Calculated properties

* CH$_3$SiNO (Pnma): r2SCAN+D3(BJ) (remark: without LO-TO splitting) highest phonon wavenumber at q = 0 (without LO–TO splitting) 2369 1/cm
* MgCu$_2$HfSe$_4$ (I$\bar{4}$): PET-OMAD-S (machine-learned potential) (remark: without LO-TO splitting) highest phonon wavenumber at q = 0 (without LO–TO splitting) 271 1/cm
* FeCo$_4$Si (C2/m): MACE-MPA-0 (machine-learned potential) (remark: without LO-TO splitting) highest phonon wavenumber at q = 0 (without LO–TO splitting) 310 1/cm
* Zn2Cd2S3Se (P4/mmm): MACE-MPA-0 (machine-learned potential) (remark: without LO-TO splitting) highest phonon wavenumber at q = 0 (without LO–TO splitting) 265 1/cm
* Fe$_2$Mn (Immm): DFT-PBEsol (remark: not the ground state; doubtful; without LO-TO splitting) highest phonon wavenumber at q = 0 (without LO–TO splitting) 285 1/cm
* Pd$_2$NiSn (P4/mmm): DFT-PBEsol (remark: without LO-TO splitting) highest phonon wavenumber at q = 0 (without LO–TO splitting) 224 1/cm
* Au$_7$Ge (Fm$\bar{3}$m): PET-OMAD-S (machine-learned potential) (remark: without LO-TO splitting) highest phonon wavenumber at q = 0 (without LO–TO splitting) 150 1/cm
* Ba$_2$LuInAu$_2$Te$_6$ (C2/m): PET-OMat-S (machine-learned potential) (remark: without LO-TO splitting) highest phonon wavenumber at q = 0 (without LO–TO splitting) 151 1/cm
* Ti$_2$AlO$_5$ (Cmcm): MACE-MPA-0 (machine-learned potential) (remark: without LO-TO splitting) highest phonon wavenumber at q = 0 (without LO–TO splitting) 690 1/cm
* ZrFe$_2$In (P4/mmm): DFT (LDA) (remark: without LO-TO splitting) highest phonon wavenumber at q = 0 (without LO–TO splitting) 261 1/cm
* Ca$_2$ZnO$_3$ (P$\bar{3}$m1): DFT-PBEsol (remark: without LO-TO splitting) highest phonon wavenumber at q = 0 (without LO–TO splitting) 516 1/cm
* Ta6IrRh (Pm-3): hybrid DFT (HSE06) (remark: without LO-TO splitting) highest phonon wavenumber at q = 0 (without LO–TO splitting) 284 1/cm
* CdMn2GeO6 (R3): PET-OMat-S (machine-learned potential) (remark: without LO-TO splitting) highest phonon wavenumber at q = 0 (without LO–TO splitting) 608 1/cm
* Cd$_5$ZnSe$_4$Te$_2$ (P3m1): SOGGA (remark: without LO-TO splitting) highest phonon wavenumber at q = 0 (without LO–TO splitting) 218 1/cm
* rock-salt InN (Fm-3m): hybrid DFT (HSE06) (remark: without LO-TO splitting) highest phonon wavenumber at q = 0 (without LO–TO splitting) 280 1/cm; vs experiment: InN (F-43m): highest zone-centre phonon 457 cm⁻¹ (film, Raman scattering)
* Rh3Ga (Fm-3m): WC (remark: doubtful; without LO-TO splitting) highest phonon wavenumber at q = 0 (without LO–TO splitting) 192 1/cm
* CaBrCl (calcium bromide chloride) (Cmmm): DFT (r2SCAN) (remark: without LO-TO splitting) highest phonon wavenumber at q = 0 (without LO–TO splitting) 236 1/cm
* Ta2IrCo3Ni2 (Cmmm): DFT-PBEsol (remark: without LO-TO splitting) highest phonon wavenumber at q = 0 (without LO–TO splitting) 274 1/cm
* Mn2Fe5Pt3 (P2/m): MACE-MPA-0 (machine-learned potential) (remark: without LO-TO splitting) highest phonon wavenumber at q = 0 (without LO–TO splitting) 243 1/cm
* Ge4SOTe2 (Fmm2): PET-MAD-S 1.6 (machine-learned potential) (remark: without LO-TO splitting) highest phonon wavenumber at q = 0 (without LO–TO splitting) 571 1/cm
* KHCl2 (R-3m): DFT-PBEsol (remark: without LO-TO splitting) highest phonon wavenumber at q = 0 (without LO–TO splitting) 991 1/cm
* AgCd$_2$InSe$_4$ (I$\bar{4}$2m): DFT-PBEsol (remark: without LO-TO splitting) highest phonon wavenumber at q = 0 (without LO–TO splitting) 202 1/cm
* C15 ScNi$_2$, P = 10 GPa: DFT (r2SCAN) (remark: without LO-TO splitting) highest phonon wavenumber at q = 0 (without LO–TO splitting) 371 1/cm
* NbS$_2$ (niobium disulfide), free-standing 2D crystal, uniaxially strained in-plane by +2%, normal to a shortest lattice vector: rVV10 (remark: without LO-TO splitting) highest phonon wavenumber at q = 0 (without LO–TO splitting) 375 1/cm
* Mg$_2$Sc$_2$S$_3$Te$_2$ (P$\bar{3}$m1): BEEF-vdW (remark: without LO-TO splitting) highest phonon wavenumber at q = 0 (without LO–TO splitting) 454 1/cm
* MgCl$_2$ (magnesium chloride), free-standing 2D crystal, -0.5% in-plane biaxial strain: WC (remark: without LO-TO splitting) highest phonon wavenumber at q = 0 (without LO–TO splitting) 413 1/cm
* C$_3$H$_6$CrN$_2$O$_6$ (P2$_1$/m), P = 0.5 GPa: r2SCAN+rVV10 (remark: without LO-TO splitting) highest phonon wavenumber at q = 0 (without LO–TO splitting) 3637 1/cm
* Hg4S2SeTe (I-42m): PET-MAD-S 1.6 (machine-learned potential) (remark: without LO-TO splitting) highest phonon wavenumber at q = 0 (without LO–TO splitting) 247 1/cm
* Ti$_2$InGe (P4/mmm): PET-OMAD-S (machine-learned potential) (remark: without LO-TO splitting) highest phonon wavenumber at q = 0 (without LO–TO splitting) 271 1/cm
* TiAgNiGa (F$\bar{4}$3m): PET-OMat-S (machine-learned potential) (remark: without LO-TO splitting) highest phonon wavenumber at q = 0 (without LO–TO splitting) 219 1/cm
* Hf$_2$AlO (P6$_3$/mmc): HISS (remark: without LO-TO splitting) highest phonon wavenumber at q = 0 (without LO–TO splitting) 479 1/cm
* SnGeSeTe (R3m): DFT-PBEsol (remark: without LO-TO splitting) highest phonon wavenumber at q = 0 (without LO–TO splitting) 165 1/cm